Computed values

## Sr2RuH6 [Fm-3m]
DFT (LDA) results
remark: doubtful: it includes the strain energy of another functional's geometry
formation energy from the elements: -0.74 eV/atom

## orthorhombic Ta6Mo5Co [Immm], neutral Mo vacancy (site 3 of 3), cell size N_atoms = 24
DFT-r2SCAN results
mean radial shift ⟨Δr⟩ of the defect's first neighbours (negative if inward): -0.029 Å
maximum host-atom displacement: 0.064 Å

## rhombohedral In2Ga2PSb3 [R-3m], neutral native In interstitial, cell size N_atoms = 32
DFT-r2SCAN results
DOS within ~0.4 eV of EF: 0.392 states/eV per atom

## tetragonal Fe8Pt [I4/mmm]
r²SCAN+SOC results
DOS within ~0.2 eV of EF: 0.433 states/eV per atom
maximum spin magnetic moment on a single atom: 2.779 Bohr magnetons
magnitude of the largest atomic orbital magnetic moment: 0.090 Bohr magnetons

## tetragonal Nb5Ge2Sb [I4/mcm]
DFT-r2SCAN results
DOS within ~0.4 eV of EF: 0.535 states/eV per atom

## trigonal ZrNbCAs [P-3m1], (11-20) facet, 5.0 Å thick film
DFT-r2SCAN results
WF: 3.93 eV

## cotunnite (PbCl2) [Pnma], (110) surface, 5.4 Å film
HSEsol results
calculated minimum direct band gap: 4.664 eV
observed: PbCl2 (Pnma): band gap 4.86 eV (probably a direct gap, at an unstated temperature, from optical spectra, on microcrystals embedded in NaCl)

## tetragonal TaNbCo5Ni [P4/mmm], neutral Ni vacancy, 32-atom supercell, referenced to the pure elements
DFT-PBEsol results
energy of formation: 2.34 eV

## tetragonal Sc2InAlN4 [P4/mmm]
MACE-MPA-0+D3(BJ) (machine-learned potential) results
V/N: 11.0 Å³/atom

## monoclinic AgGa4Al3 [C2/m]
SevenNet-0 (machine-learned potential) results
remark: doubtful: it relaxed to a cell whose proportions differ from the given one's by over 8%
bulk elastic modulus: 56 GPa

## Si5CGe4 [Cm], In substituting for Si (site 4 of 5), 1 in 20
DFT-PBEsol results
lattice parameter along the a axis: 19.83 Å
unit-cell edge length b: 3.706 Å
c-axis lattice parameter: 5.359 Å
doped-site bond distance d_avg, averaged over the 4 nearest neighbours: 2.503 Å
relative variation of the volume per atom: 1.238 %

## orthorhombic RhAgCu5Al [Pmm2]
r²SCAN-L results
DOS within ~0.4 eV of EF: 0.453 states/eV per atom

## tetragonal InAl4P5 [I-4], (100) facet, 13.1 Å thick film
rMS-RPBEl results
EA: 4.12 eV

## tetragonal LaYAu4 [P4/mmm], (101) facet, 10.4 Å thick film
DFT-r2SCAN results
DOS within ~0.2 eV of EF: 0.491 states/eV per atom

## chalcopyrite CuBSe2 [I-42d], Pd substituting for Cu, doped with 6.25% palladium
DFT-HSE06 results
remark: doubtful
calculated widest gap in the density of states around EF: 1.160 eV

## SrPtAs [P-6m2], (11-20) surface, 6.4 Å film
DFT-PBEsol results
WF: 3.69 eV

## LaZrNi2Ge2 [P-3m1], neutral Ni-on-La antisite, 24-atom cell
optPBE-vdW results
DOS within ~0.4 eV of EF: 0.584 states/eV per atom

## tetragonal In4AlP3Sb2 [I-4m2], (100) facet, 4.3 Å thick film
DFT-PBEsol results
EA: 3.88 eV

## orthorhombic NbWMo4 [Cmm2], (100) facet, 6.3 Å thick film
DFT-PBEsol results
WF: 4.02 eV

## rhombohedral Mg3RuO6 [R-3]
DFT-PBEsol results
DOS within ~0.4 eV of EF: 0.349 states/eV per atom
DOS spin polarization near EF: 67.76 %
maximum spin magnetic moment on a single atom: 1.197 Bohr magnetons

## Rb2O [R-3m], (11-20) surface, 8.3 Å film
AM05 results
VBM depth below vacuum: 1.21 eV

## Ta3AlC2 MAX phase, Sc substituting for Ta (3-fold site), site fraction 1/24
SOGGA11 results
DOS within ~0.4 eV of EF: 0.258 states/eV per atom

## monoclinic NaAlSe2 [C2/m]
TM results
electron band mass: 0.30 m_0

## tetragonal CoPt2Al [P4/mmm], Cd substituting for Al, site fraction 1/8
DFT-PBEsol results
DOS within ~0.4 eV of EF: 1.065 states/eV per atom
DOS spin polarization near EF: -59.43 %
total spin moment ms of the cell: 14.81 Bohr magnetons
maximum spin magnetic moment on a single atom: 1.612 Bohr magnetons